* alpha-Rb2Te (Pnma): r²SCAN+rVV10 atomic volume 45.0 Å^3/atom
* MgSn(OH)6 (R3, No. 146): r²SCAN+U+rVV10 atomic volume 8.2 Å^3/atom
* CaICl (C2/m): r²SCAN+rVV10 atomic volume 34.2 Å^3/atom
* PdSe2Cl6 (C2/c, No. 15): r²SCAN+rVV10 atomic volume 26.2 Å^3/atom; vs measured: volume = 26.91 Å³/atom (diffraction)
* RbSn (C2/c): r²SCAN atomic volume 44.2 Å^3/atom; vs measured: RbSn (I41/acd): volume = 41.50 Å³/atom (295 K, diffraction)
* K3Na2Se4I (P6_3/mmc, No. 194): r²SCAN+rVV10 atomic volume 32.4 Å^3/atom
* Ni5Ga3 intermetallic (Pbam, No. 55), nonmagnetic calculation: r²SCAN atomic volume 11.5 Å^3/atom; vs measured: Ni5Ga3 (Cmmm): volume = 11.92 Å³/atom (diffraction)
* manganese tin nitride (MnSnN2) (I-42d, No. 122): r²SCAN atomic volume 14.0 Å^3/atom
* cesium aluminum fluoride (Cs2AlF5) (P4/mmm, No. 123): r²SCAN atomic volume 17.4 Å^3/atom; vs measured: Cs2AlF5 (Pmn21): volume = 19.29 Å³/atom (295 K, diffraction)
* CrSBr (P4_2/mmc, No. 131): GGA-PBE atomic volume 22.0 Å^3/atom
* Al2VO4(PO4) (P2221): r²SCAN+U atomic volume 16.3 Å^3/atom
* hafnium osmium platinum silicide (HfOsPtSi) (C2/m, No. 12): r²SCAN atomic volume 15.6 Å^3/atom
* Li2MgPd3In2 intermetallic (R3m, No. 160): r²SCAN+rVV10 atomic volume 16.2 Å^3/atom
* C2HPN2 (Cm, No. 8): r²SCAN+D4 atomic volume 17.3 Å^3/atom
* Hf2NbO6Br (Cmcm, No. 63): r²SCAN+rVV10 atomic volume 15.4 Å^3/atom
* nickel tin carbide (Ni3SnC) (Pm-3m, No. 221): r²SCAN atomic volume 11.4 Å^3/atom
* Mn7O6F2 (Cm, No. 8): r²SCAN+U atomic volume 14.5 Å^3/atom
* Zr3Ta5V16 intermetallic (P3m1, No. 156), nonmagnetic calculation: r²SCAN atomic volume 15.5 Å^3/atom
* KMn2Be2As3 (P4mm): r²SCAN atomic volume 19.6 Å^3/atom
* LaAsS (Pnma, No. 62): r²SCAN atomic volume 24.0 Å^3/atom
* Pt3In2 intermetallic (P6_3/mmc, No. 194): r²SCAN atomic volume 18.9 Å^3/atom
* scandium tantalum nitride (Sc4Ta3N5) (P-3m1, No. 164): GGA-PBEsol atomic volume 12.2 Å^3/atom
* yttrium palladium germanide (YPdGe) (Imm2, No. 44): r²SCAN atomic volume 19.4 Å^3/atom
* rubidium niobium iodide (RbNbI3) (P6_3/mmc, No. 194): r²SCAN+rVV10 atomic volume 37.3 Å^3/atom